Computed values

We ran rev-vdW-DF2 on a nanosheet of γ-GaSe (3-layer stack) (remark: doubtful) and found that its EA is 4.37 eV. In the lab, GaSe (phase not stated) shows an electron affinity of 3.35 eV.

We ran PET-MAD-S 1.6 (machine-learned potential) on Hf1 N3 Ti2 (space group Immm) and found that its E_f is -1.95 eV atom⁻¹.

When rock-salt CaS (space group Fm3̄m) is calculated with r2SCAN meta-GGA, the volume is 23.2 A^3/atom. Experimentally, it has a volume of 23.03 Å³/atom (diffraction).

We ran HSE06@PBE on the (100) face of α-cristobalite GeO₂ (9.9-Å-thick slab) and found that its E_vac − E_VBM is 9.68 eV.

We ran r2SCAN+rVV10 on the (001) face of Co1 Ni1 Ru1 (space group P2₁/m) (12.3-Å-thick slab) and found that its net magnetic moment μ is 1.07 μ_B/atom.

We ran MACE-MPA-0 (machine-learned potential) on C14 NbCr₂ and found that its E_f is -0.03 eV atom⁻¹. Experimentally, NbCr2 (Fd-3m) has a formation enthalpy of -8.701 kJ/mol, or -0.03006 eV/atom (drop solution calorimetry).

When Hf1 N1 Zr1 (space group Pmn2₁) is calculated with DFT (PBEsol), the N(E) within ~0.2 eV of EF is 0.455 states/eV per atom, the shear modulus (VRH average) is 95.31 GPa, the Young's modulus (Voigt–Reuss–Hill average) is 245.4 GPa, the isotropic Poisson ratio (VRH) is 0.287, the longitudinal wave speed cL in a polycrystal is 5.593 km s⁻¹ and the transverse acoustic velocity vT in polycrystalline form is 3.056 km s⁻¹.

When the (010) face of Ge1 O4 Ti1 (space group Cmmm) (12.9-Å-thick slab) is calculated with r2SCAN meta-GGA, the E_vac − E_VBM is 8.11 eV.